First-principles data

Crystal; Space group; Case; Theory; Remark; Result; experiment
triclinic In2Pt2Sr; P-1, #2; Ga_In (4-fold site), substituted fraction x = 1/12; r2SCAN; -; electronic DOS in a window of about ±0.4 eV centered on the Fermi energy 0.450 states/eV per atom; -
tetragonal Ga4Ba; I4/mmm, #139; -; r2SCAN+SOC; -; ΔHf -0.5 eV atom⁻¹; -
PdAgS4; P2/c; (010) surface, 3.9 Å film; r2SCAN; -; "average distance from each atom to its closest neighbor 2.155 Å; slab thickness between the outermost nuclei 2.720 Å; shortest interatomic distance d_min 2.046 Å"; -
orthorhombic V2O5; Pmmn, #59; -; PBEsol+DMFT; -; "largest lasting magnetic moment of any d shell in the paramagnetic regime 0.000 μB; maximum short-time (τ = 0) d-shell moment 1.462 μB"; -
tetragonal GaNiZr4; P4/mcc, #124; -; MS-B86bl; -; ΔHf -0.4 eV atom⁻¹; -
trigonal Al2MoNb3C2; P3m1, #156; (11-20)-oriented surface, slab thickness = 7.7 Å; r2SCAN+SOC; doubtful: it includes the strain energy of another functional's geometry; E_surf 2.7 J m⁻²; -
FeBi2HfO6; P21/c; Pb substituting for Bi, 1 in 8; PBEsol; -; "calculated maximum gap around the Fermi energy 0.805 eV; calculated electronic gap between occupied and empty levels 0.000 eV"; -
Bi3InSe6; Cmc21; (110) surface, 8.9 Å film; HSE06; -; calculated band gap 1.8 eV; Bi1.5In0.5Se3 (alloy, R-3m): band gap = 0.6 eV (film, optical)